PET-OMat-S (machine-learned potential) predicts that MgPb2S2Se (space group Imm2) has a volume of 25 Å³ per atom.
DFT (LDA) gives orthorhombic Sb2Te3 (space group Pnma) (+2% biaxial strain in the (100) plane) a volume of 32 Å³ per atom. Measurements on unstrained Sb2Te3 (R-3m) find a volume of 31.24 Å³/atom (diffraction).
PET-OMat-S (machine-learned potential) gives tetragonal TiVO4 (space group I-4m2) (+0.75% biaxial strain in the (110) plane) a volume of 12 Å³ per atom.
Stillinger-Weber (force field) gives orthorhombic ordered Cd0.5Hg0.5S (space group Pmm2) (-2% biaxial strain in the (100) plane) a volume of 24 Å³ per atom.
DFT-PBE predicts that monoclinic SnGeSi2O8 (space group C2) has a volume of 16 Å³ per atom.
DFT-PBEsol predicts that trigonal Pb3HfZrTiO9 (space group P3m1) has a volume of 14 Å³ per atom.
DFT-PBEsol gives tetragonal CaSrSn2O6 (space group P4/mmm) (at 4 GPa) a volume of 13 Å³ per atom.
MS2 predicts that Pb2SeTe (space group Pm) has a volume of 31 Å³ per atom.
DFT-PBEsol gives orthorhombic TiTaCu2 (space group Pmmm) a volume of 14 Å³ per atom.
PET-MAD-S 1.6+D3(BJ) (machine-learned potential) predicts that monoclinic HfSSe (space group C2/m) (at 3 GPa) has a volume of 22 Å³ per atom.
PBE+D3(BJ) gives rhombohedral InSbSe2Te (space group R3m) a volume of 27 Å³ per atom.
MACE-MPA-0 (machine-learned potential) predicts that rhombohedral TiWN2 (space group R-3m) (at 1.5 GPa) has a volume of 10 Å³ per atom.